Calculated properties

When BTa₃ (Cmcm, #63) is calculated with r²SCAN, the shear modulus is 112 GPa and the Young's modulus is 290 GPa.
When ZnMnF4 (Cmmm) is calculated with r²SCAN+U, the density is 4.40 g/cm³ and the energy above competing phases is 6 meV/atom.
We ran HSE on BiMg₆Sb₃ (P3m1, #156) and found that its theoretical band gap is 0.52 eV. As measured, Mg3Sb1.5Bi0.5 (alloy, trigonal La2O3-type, P-3m1) has a band gap of 0.28 eV (300 K, FTIR spectroscopy with Kramers-Kronig analysis).
When CaHfK₂Se₄ (P2/m, #10) is calculated with r²SCAN+rVV10, the volume is 27.3 Å³ per atom.